Simulation summary

According to LDA, corundum V₂O₃ in R3̄c has a largest single-site spin moment (m_max) of 0.981 μB. Measurements on it find an ordered moment of 1.2 μB (for V).
According to r²SCAN+rVV10, CoF2 in P42/mnm (-3.6% biaxial strain in the (001) plane) has a largest single-site spin moment (m_max) of 2.737 μB. When unstrained CoF2 (P42/mnm) is measured, the ordered moment is 2.57 μB (for Co, at a low temperature).
According to r²SCAN, orthorhombic LiMn₅F₁₂ in Cmmm has a largest single-site spin moment (m_max) of 4.590 μB.
According to PBEsol, rhombohedral BiFeO3 in R3c (+1.2% biaxial strain in the (0001) plane) has a largest single-site spin moment (m_max) of 3.627 μB, an E(ε) − E(0) of 3.045 meV atom⁻¹ and a half-trace of the in-plane stress tensor (compression negative) of 3.600 GPa. Experiment gives unstrained BiFeO3 (perovskite, R3c) an ordered moment of 3.7 μB (for Fe, neutron diffraction).
According to LDA, shandite-type Co₃Sn₂S₂ has a largest single-site spin moment (m_max) of 0.244 μB. Experiment gives it an ordered moment of 0.28 μB (for Co, roughly, at 8 K, by neutron diffraction, on co-aligned single crystals).
At the r²SCAN level, TlCoTiO4 in Pnma shows a largest single-site spin moment (m_max) of 2.750 μB.
At the HSE06 level, cubic LaVO₃ in Pm3̄m (external pressure of 2 GPa) shows a largest single-site spin moment (m_max) of 1.803 μB. Experiment gives LaVO3 (distorted perovskite) at ambient pressure an ordered moment of 1.3 μB (for V, 4.2 K, neutron diffraction).
According to PBE, Pb2MnHgO4 in P4/mmm (at 7.5 GPa) has a largest single-site spin moment (m_max) of 2.509 μB.
According to PBE+U, orthorhombic CaLuMn₂O₆ in Pmc2₁ has a largest single-site spin moment (m_max) of 3.620 μB.
According to PBEsol, TiBiAl2O6 in R3 (+3% shear strain between [11-20] and [1-100]) has a largest single-site spin moment (m_max) of 0.812 μB, an E(ε) − E(0) of 1.081 meV atom⁻¹ and a shear stress σ_s of 2.271 GPa.
At the PBEsol level, MnTe in P63/mmc (+2.4% biaxial strain in the (0001) plane) shows a largest single-site spin moment (m_max) of 3.941 μB, an E(ε) − E(0) of 5.914 meV atom⁻¹ and a half-trace of the in-plane stress tensor (compression negative) of 1.821 GPa. In experiments on unstrained MnTe (NiAs type, P63/mmc), the ordered moment is 5 μB (for Mn).
According to r²SCAN, KBeMnF6 in P21/m has a largest single-site spin moment (m_max) of 3.760 μB.
At the PBE+U level, monoclinic BaScCoF₇ in C2/c shows a largest single-site spin moment (m_max) of 2.780 μB.
According to PBEsol+D3(BJ), tetragonal SrCu₂B₂O₆ in I4/mcm (remark: not the ground state) has a largest single-site spin moment (m_max) of 0.005 μB.
According to LDA, ZnCr2Se4 in Fd-3m has a largest single-site spin moment (m_max) of 2.709 μB. Measurements on it find an ordered moment of 3.04 μB (for Cr, at 1.5 K, by neutron diffraction, on a powder).
According to PBEsol, monoclinic MoCrSi₂ in P2₁ (-0.8% equibiaxial strain in (001)) (remark: doubtful) has a largest single-site spin moment (m_max) of 0.201 μB.
According to HSEsol, a nanosheet of VFeBr₆ (in-plane ε_xx = ε_yy = +1.6%) (remark: not the ground state) has a largest single-site spin moment (m_max) of 4.015 μB.
At the PBE+U level, triclinic Li₄Rh₃CoO₈ in P1̄ shows a largest single-site spin moment (m_max) of 2.710 μB.
According to PBEsol, rhombohedral AlBi₂FeO₆ in R3 has a largest single-site spin moment (m_max) of 3.950 μB.
At the PBE+U level, rhombohedral CaZnFe₄O₈ in R3m shows a largest single-site spin moment (m_max) of 4.094 μB.
At the HSE03 level, monoclinic TiV₃O₈ in C2/m (+2.25% shear deformation between [100] and [010]) shows a largest single-site spin moment (m_max) of 0.824 μB.
At the PBE+U level, monoclinic Na₃BiCo₂O₆ in C2/m shows a largest single-site spin moment (m_max) of 2.720 μB.
According to rSCAN, monoclinic LiCrS₂ in C2/m has a largest single-site spin moment (m_max) of 2.676 μB. In experiments on LiCrS2 (P-3m1), the ordered moment is 2.26 μB (for Cr, by neutron scattering).
According to LDA, CaCuV4O12 in P-1 (+1.5% biaxial strain in the (001) plane, other dimensions held) has a largest single-site spin moment (m_max) of 0.000 μB.
At the LDA+U level, monoclinic Mn₅SbO₁₂ in C2/m (+3.6% equibiaxial strain in (001), other strain components zero) shows a largest single-site spin moment (m_max) of 3.496 μB.
According to PBEsol, PrCrO3 in Pm-3m has a largest single-site spin moment (m_max) of 2.354 μB. Experiment gives PrCrO3 (orthorhombic perovskite, Pnma) an ordered moment of 2.34 μB (for Cr, 10 K, neutron powder diffraction).
According to PBE, rhombohedral MnGeO₃ in R3c (-2.4% equibiaxial strain in (0001)) has a largest single-site spin moment (m_max) of 4.262 μB, an E(ε) − E(0) of 15.87 meV atom⁻¹ and a half-trace of the in-plane stress tensor (compression negative) of -10.21 GPa. In experiments on unstrained MnGeO3 (orthorhombic, Pbca), the ordered moment is 4.37 μB (for Mn, 1.1 K, Mn I site).
According to PBE+U, CaVPbO5 in C2/m has a largest single-site spin moment (m_max) of 0.000 μB.
According to PBE, W3CrN4 in P3m1 (remark: doubtful) has a largest single-site spin moment (m_max) of 1.847 μB.
At the PBE level, tetragonal Ba₂CoSi₂O₇ shows a largest single-site spin moment (m_max) of 2.697 μB.
At the PBE+U level, trigonal AgFeInF₆ in P321 shows a largest single-site spin moment (m_max) of 3.790 μB.
At the PBE+D3(BJ) level, trigonal VNb₃S₄Se₄ in P3̄m1 (remark: doubtful) shows a largest single-site spin moment (m_max) of 0.639 μB.